{"formula": "S4O12", "sg": "P-421c", "xc": "GW (G₀W₀@r2SCAN)", "calculated electronic band gap [eV]": 9.70}
{"formula": "CaSO4", "sg": "R3m", "xc": "r²SCAN", "magnetic moment [μB/atom]": 0.00}
{"formula": "MgPdBi2", "sg": "#6", "xc": "r2SCAN+rVV10", "atomic volume [A^3/atom]": 25.3}
{"formula": "Hf4Mo3Mn5", "sg": "#187", "xc": "r²SCAN", "atomic volume [A^3/atom]": 16.8}
{"formula": "YScF6", "sg": "P21/m", "xc": "r²SCAN", "atomic volume [A^3/atom]": 11.6}
{"formula": "Mn2FeCo", "sg": "#123", "xc": "r²SCAN", "maximum atomic magnetic moment μ_max [Bohr magnetons]": 3.31, "saturation magnetization [T]": 0.00, "absolute spin polarisation at the Fermi level [%]": 0.00, "energetic preference for ferromagnetism over the lowest-lying alternative ordering [meV per magnetic atom]": -49}
{"formula": "ScMo2(BO3)3", "sg": "#165", "xc": "r2SCAN+U", "G [GPa]": 83, "Young's modulus (Y) [GPa]": 216}
{"formula": "CoC", "sg": "F-43m", "xc": "the learned potential PET-OMATPES, at its own relaxed structure and not DFT's", "mean atomic volume of the MLFF-optimized structure [A^3/atom]": 9.55, "E_f (MLIP energies, MLIP-relaxed geometries) [eV per atom]": 0.652, "MLIP energy above competing phases (MLIP-relaxed structures) [meV atom⁻¹]": 652}
{"formula": "Y12MnCo4Pb(100) surface", "sg": "#71", "xc": "r²SCAN", "surface formation energy [J m-2]": 1.11}
{"formula": "MgReN3", "sg": "#15", "xc": "r²SCAN", "ΔEf [eV per atom]": -0.23}
{"formula": "Rb2CuPd2S4", "sg": "#6", "xc": "r2SCAN+rVV10", "compression modulus [GPa]": 30}
{"formula": "Fe6InSn(10-10) surface", "sg": "#187", "xc": "r²SCAN", "surface formation energy [J m-2]": 1.26}
{"formula": "V2ZnSn2", "sg": "#156", "xc": "r²SCAN", "density [g/cm³]": 6.95, "energy above the convex hull of competing phases [meV atom⁻¹]": 34, "atomization energy per atom [eV per atom]": 3.55, "N(EF) [per eV per atom]": 0.36}
{"formula": "manganese phosphide", "sg": "#194", "xc": "r²SCAN", "maximum atomic magnetic moment μ_max [Bohr magnetons]": 3.02, "saturation magnetization [T]": 0.00, "absolute spin polarisation at the Fermi level [%]": 0.00, "energetic preference for ferromagnetism over the lowest-lying alternative ordering [meV per magnetic atom]": -37, "experiment": "MnP (B31, Pnma): saturation moment per atom = 0.6 μB (2S per Mn from saturation magnetization); MnP (Pnma): ordered moment = 1.29 μB (for Mn, roughly, in the ferromagnetic phase)"}
{"formula": "Ca4SnO5", "sg": "P21/m", "xc": "r²SCAN", "ΔEf [eV per atom]": -2.82}
{"formula": "Au4MoTe4", "sg": "#2", "xc": "r2SCAN+rVV10", "density [g/cm³]": 10.77, "energy above the convex hull of competing phases [meV atom⁻¹]": 84, "atomization energy per atom [eV per atom]": 3.53, "N(EF) [per eV per atom]": 0.23}
{"formula": "RuNb2O7", "sg": "#15", "xc": "r2SCAN+rVV10", "atomic volume [A^3/atom]": 11.4}
{"formula": "vanadium mononitride", "sg": "#166", "xc": "PBEsol", "atomic volume [A^3/atom]": 8.3, "experiment": "VN (Fm-3m): volume = 8.79 Å³/atom (diffraction)"}
{"formula": "Fe5Pt3", "sg": "#139", "xc": "r²SCAN", "atomic volume [A^3/atom]": 13.6}
{"formula": "TlCu3Ti2S5", "sg": "#187", "xc": "r²SCAN", "calculated electronic band gap [eV]": 0.00}
{"formula": "Li2Cr2B4O9(OH)3", "sg": "#7", "xc": "r2SCAN+U", "G [GPa]": 99, "Young's modulus (Y) [GPa]": 237}
{"formula": "Sr2Zn2TiN4", "sg": "#2", "xc": "r²SCAN", "atomic volume [A^3/atom]": 14.9}
{"formula": "TiMoSi2", "sg": "#26", "xc": "r²SCAN", "atomic volume [A^3/atom]": 14.3}
{"formula": "Mn2Fe3Ge3", "sg": "#63", "case": "double counting: fixed, bands: r2scan, kelvin: 600", "xc": "r2SCAN+DMFT at 600 K with a fixed double counting", "magnetic-ion share of the DMFT DOS at the gap edge where that share is smaller (0 if gapless or if a wide band sets the gap) [%]": 0.00, "DMFT lasting moment m averaged over the Mn sites [Bohr magnetons]": 2.95}
{"formula": "Sc2CBr2", "sg": "#164", "xc": "r²SCAN", "atomic volume [A^3/atom]": 20.7}
{"formula": "MnSi2B2O8", "sg": "#163", "xc": "r2SCAN+U", "remark": "the magnetic order is undecided", "magnetic moment [μB/atom]": 0.38}
{"formula": "fcc platinum", "xc": "r²SCAN", "G [GPa]": 50, "Young's modulus (Y) [GPa]": 142, "experiment": "shear modulus = 61 GPa (fcc), Young's modulus = 170 GPa (polycrystal, wire)"}
{"formula": "Gd4O5", "sg": "#12", "xc": "r²SCAN", "remark": "the magnetic order is undecided", "magnetic moment [μB/atom]": 0.00}
{"formula": "GaGeO4(CO2)", "sg": "Pmmn", "xc": "r2SCAN+rVV10", "remark": "the magnetic order is undecided", "maximum atomic magnetic moment μ_max [Bohr magnetons]": 0.59, "saturation magnetization [T]": 0.10, "energetic preference for ferromagnetism over the lowest-lying alternative ordering [meV per magnetic atom]": 0.0}
{"formula": "AgAs15O40", "sg": "C2", "xc": "r²SCAN", "magnetic moment [μB/atom]": 0.00}
{"formula": "Fe2In3GaO9", "sg": "#63", "xc": "r2SCAN+U+rVV10", "compression modulus [GPa]": 196}
{"formula": "TiVGe", "sg": "#139", "xc": "revTPSS", "ΔEf [eV per atom]": -0.68}